Computed values

hexagonal Hg (No. 194)
functional: PBEsol
average volume per atom: 24 Å³ per atom
lab value: Hg (P21/c): volume 45.13 Å³/atom (diffraction)

orthorhombic FeCoPtNi (No. 47), ε_[010] = -1%, uniaxial
functional: PBEsol
largest atomic spin magnetic moment: 2.841 Bohr magnetons
strain energy E<sub>s</sub>: 0.698 meV/atom
stress along the uniaxial loading direction (positive for tension): -1.747 GPa